Calculations on In₄Cu₃ [Cmmm] (on the lattice of Rh3In4) with TPSS yield a density of states within about 0.2 eV of the Fermi level of 0.329 states/eV per atom. Calculations on CaMgZn2Al2 [P-3m1] with DFT-PBEsol yield a density of states within about 0.2 eV of the Fermi level of 0.387 states/eV per atom, a shear modulus (Hill average) of 26.46 GPa, a Young's modulus (Hill average) of 68.39 GPa, an elastic constant C11 of 123.8 GPa, an elastic constant C12 of 48.59 GPa and an elastic constant C13 of 24.02 GPa. Calculations on HfPdCu4 [F-43m] with hybrid DFT (HSE06) (remark: without LO-TO splitting) yield a top optical phonon of 336 cm⁻¹. With hybrid DFT (HSE06), we obtain for AgRbCs₄O₂Te [P4/mmm] a calculated band gap of 2.2 eV. Calculations on LiBa₂ [I4/mcm] (on the lattice of Ba2Zn) with DFT-PBEsol yield a density of states within about 0.2 eV of the Fermi level of 1.457 states/eV per atom, a Drude plasma energy (mean over directions) of 2.585 eV, a Drude plasma energy (in the basal plane) of 2.428 eV, a Drude plasma energy (along c) of 2.873 eV, a resistivity times mean free path, ρλ (mean over directions) of 19.02 10⁻¹⁶ Ω m² and a resistivity times mean free path, ρλ (in the basal plane) of 21.45 10⁻¹⁶ Ω m². Calculations on Cu₂ThK₂S₄ [C2/m] (+1% biaxial strain in the (100) plane) with DFT-PBEsol (remark: doubtful) yield a mean electronic relative permittivity of 6.005 and a long-wavelength refractive index (mean over directions) of 2.451. With DFT (r2SCAN), we obtain for TlLi₂AsO₄ [I-42m] a volume of 13 Å³ per atom. Calculations on Al2C3N6 [R-3c] with SevenNet-l3i5 (machine-learned potential) yield a lowest optical phonon at the zone centre (negative if imaginary) of 107.8 cm⁻¹. With r2SCAN+SOC, we obtain for Au2Cu3In [P-6m2] (on the lattice of Au2Ag3In) (remark: doubtful: a control may not isolate what it is meant to, or may not be quite as described) a density of states within about 0.2 eV of the Fermi level of 0.307 states/eV per atom. Calculations on Hg₄Se₃Te [R-3m] with DFT-PBEsol (remark: without LO-TO splitting) yield a top optical phonon of 133 cm⁻¹. Calculations on lithium indate [R3m] with DFT (r2SCAN) (remark: doubtful) yield a hole mass (harmonic mean over directions) of 1.152 m_e. Calculations on NbTlNa₂O₄ [I-42m] with MACE-MPA-0 (machine-learned potential) (remark: doubtful: it relaxed to a cell whose proportions differ from the given one's by over 8%) yield a volume of 18 Å³ per atom. With DFT-PBEsol, we obtain for Zr₂NTe [P6₃/mmc] (remark: without LO-TO splitting) a top optical phonon of 491 cm⁻¹. Calculations on LiPtTi₄ [P4/mmm] (-1.6% biaxial strain in the (110) plane) with DFT-PBEsol yield a volume of 16 Å³ per atom. With vdW-DF-cx, we obtain for MnHf₄ [I4/m] (remark: doubtful: it includes the strain energy of another functional's geometry) an energy of formation of 0.0 eV per atom. Calculations on Al2NP [P3m1] (at 3 GPa) with hybrid DFT (HSE06) yield a calculated band gap of 0.3 eV. With DFT (r2SCAN), we obtain for Cd₅ZnS₄Se₂ [Cm] a lowest optical phonon at the zone centre (negative if imaginary) of 37.29 cm⁻¹, a mean electronic relative permittivity of 5.747 and a long-wavelength refractive index (mean over directions) of 2.397. Calculations on Al₂Be₂Si₂P₅N [P1] (-2.4% uniaxial strain along [100]) with DFT-PBEsol yield a calculated band gap of 0.6 eV. With HSE12, we obtain for Zn₂NbTi [P4/mmm] (+2% uniaxial strain along [100]) a volume of 16 Å³ per atom. With DFT-PBEsol, we obtain for ε-Cu3Sn [Pmmn] (-3.6% biaxial strain in the (010) plane) a lowest optical phonon at the zone centre (negative if imaginary) of 97.61 cm⁻¹. Calculations on HgCaAsCl [R-3m] with SCAN+rVV10 yield a volume of 25 Å³ per atom. With HISS, we obtain for Mo₂Ti₂C₃ [C2/m] a calculated band gap of 0.0 eV. Calculations on AgCo₄Nb [F-43m] with DFT-PBEsol yield a volume of 12 Å³ per atom. Calculations on chalcopyrite ZnGeAs2 [I-42d] (-1% uniaxial strain along [100]) with DFT-PBEsol yield an energy relative to the unstrained cell of 0.503 meV/atom and a uniaxial stress, positive in tension of -0.714 GPa. Calculations on In₂Rb₂SiGe₃O₁₂ [P1] (on the lattice of K2In2SiGe3O12) with DFT-PBEsol (remark: without LO-TO splitting) yield a top optical phonon of 964 cm⁻¹. Calculations on InLiNa₄O₄ [C2] with r2SCAN+D3(BJ)-ATM (remark: doubtful: it includes the strain energy of another functional's geometry) yield an energy of formation of -1.6 eV per atom. With DFT-PBEsol, we obtain for Ga₄Se₃S₅ [P1] (+2.4% biaxial strain in the (001) plane) (remark: doubtful) a static permittivity of 13. Calculations on MgZnIn [F-43m] with r2SCAN+D4 yield a density of states within about 0.4 eV of the Fermi level of 0.332 states/eV per atom. With hybrid DFT (HSE06), we obtain for CaCo2Si2 [I4/mmm] (-2.4% biaxial strain in the (001) plane) a density of states within about 0.2 eV of the Fermi level of 0.218 states/eV per atom, an energy relative to the unstrained cell of 15.89 meV/atom and a mean in-plane stress, positive in tension of -7.412 GPa. With DFT (r2SCAN), we obtain for PtBaCs₂O₄ [I-4m2] a lowest optical phonon at the zone centre (negative if imaginary) of -65.81 cm⁻¹. Calculations on hcp Ru [P63/mmc] (-1.5% uniaxial strain along [11-20]) with EAM (force field) yield a volume of 13 Å³ per atom. In the lab, unstrained Ru (P63/mmc) shows a volume of 13.57 Å³/atom (diffraction). With HISS, we obtain for AlGaVTi [Pmmm] a bulk modulus of 138 GPa.